ZrZnGa (space group C2/m), same cell size and shape as ZrAuGa / PBEsol / density of states within about 0.2 eV of the Fermi level: 0.371 states/eV per atom / Drude plasma energy (mean over directions): 3.228 eV / resistivity times mean free path, ρλ (mean over directions): 21.97 10⁻¹⁶ Ω m²
AgAuS (space group P21/m), (100) biaxial strain, ε = -2% / r²SCAN+D3(BJ) / volume: 21.6 Å³/atom
B19 VPt / PBEsol / volume: 13.7 Å³/atom [experimental value: VPt (P4/mmm): volume 14.08 Å³/atom (diffraction)]
ordered Li0.5Na0.5Cl (space group I-42d) / PBEsol / volume: 24.2 Å³/atom
MgPb2SnSe4 (space group C2/m) / r2SCAN / calculated smallest direct gap: 0.841 eV
CuGa2AsS2 (space group I-4m2) / PET-MAD-S 1.6 (machine-learned potential) (remark: without LO-TO splitting) / highest zone-center phonon: 334 cm-1
W2Rh3Zn (space group P4/mmm) / PET-OMat-S (machine-learned potential) / lowest optical phonon at the zone centre (negative if imaginary): 79.35 cm⁻¹
CaCuSb (space group P63/mmc), same cell size and shape as CaCuAs / HSE06 (remark: without LO-TO splitting) / highest zone-center phonon: 277 cm-1